Calculated properties

FeMnP2S6, freestanding sheet
functional: DFT-r2SCAN
net magnetic moment: 0.90 μB/atom

Al2MnNi (P4/mmm)
functional: DFT-PBE
net magnetic moment: 0.54 μB/atom
experiment: Ni0.5Mn0.5Al (alloy, Pm-3m): saturation moment per atom 0.385 μB (4 K, vibrating sample magnetometry)

tetragonal lanthanum cobalt vanadium sulfide (La2CoVS6) (P4/mmm)
functional: DFT-PBE
remark: doubtful
net magnetic moment: 0.16 μB/atom

hexagonal iron(III) bromide (P63/mcm), in the unit cell of FeCl3
functional: rev-vdW-DF2
net magnetic moment: 0.25 μB/atom

orthorhombic CrLiGeO4 (Pnma)
functional: DFT-r2SCAN
net magnetic moment: 0.43 μB/atom

CoAg (P-6m2)
functional: LAK
net magnetic moment: 0.88 μB/atom

monoclinic calcium scandium manganese oxide (Ca3ScMnO6) (C2/c)
functional: DFT-r2SCAN
net magnetic moment: 0.36 μB/atom

NiPS3 (C2/m), +3.6% shear strain between [010] and [001]
functional: rev-vdW-DF2
net magnetic moment: 0.00 μB/atom

tetragonal Ti2Y2O3S3 (P-4m2), at 2.5 GPa
functional: DFT-PBEsol
net magnetic moment: 0.08 μB/atom

FeSb2 (Fmmm)
functional: LDA (VWN)
remark: not the ground state
net magnetic moment: 0.00 μB/atom

CrPbO4 (Cmmm), -0.5% biaxial strain in the (001) plane
functional: DFT-PBEsol
net magnetic moment: 0.33 μB/atom

hexagonal manganese telluride (P63/mmc), at 3 GPa
functional: DFT-PBE
net magnetic moment: 0.00 μB/atom

orthorhombic bismuth manganese cobalt oxide (BiMn2CoO6) (Cmc21)
functional: PBE+U
net magnetic moment: 0.40 μB/atom

orthorhombic thallium chromium oxide (TlCr5O8) (Pmna)
functional: DFT-r2SCAN
net magnetic moment: 1.21 μB/atom

orthorhombic hafnium vanadium oxide (HfVO4) (Pmc21)
functional: DFT-PBE
net magnetic moment: 0.16 μB/atom

tetragonal iron cadmium oxide (Fe5CdO8) (I-4m2)
functional: DFT-r2SCAN
net magnetic moment: 0.30 μB/atom

gamma-nickel
functional: DFT-PBE
net magnetic moment: 0.67 μB/atom
experiment: saturation moment per atom 0.6 μB (fcc)

monoclinic VBrCl (Cm), ε_[100] = +1%, uniaxial
functional: PBE+D3(BJ)
net magnetic moment: 0.00 μB/atom

tetragonal Mn-Ru-Ga compound MnRuGa3 (P-4c2)
functional: DFT-PBE
net magnetic moment: 0.70 μB/atom

rhombohedral lithium cobalt iron germanide (LiCo3Fe3Ge4) (R3m), biaxially strained by +1% in the (11-20) plane
functional: DFT-PBE
net magnetic moment: 0.54 μB/atom

tetragonal cerium antimonide (Ce2Sb) (I4/mmm)
functional: DFT (LDA)
net magnetic moment: 0.41 μB/atom

cubic Ti-V compound TiV2 (Fd-3m), in the unit cell of HfV2
functional: DFT (LDA)
net magnetic moment: 0.00 μB/atom

tetragonal Co-Cu-Al compound CoCu2Al3 (P4/mmm)
functional: DFT-PBEsol
net magnetic moment: 0.06 μB/atom

tetragonal VZn2As2O9 (I4cm)
functional: PBE+U
net magnetic moment: 0.00 μB/atom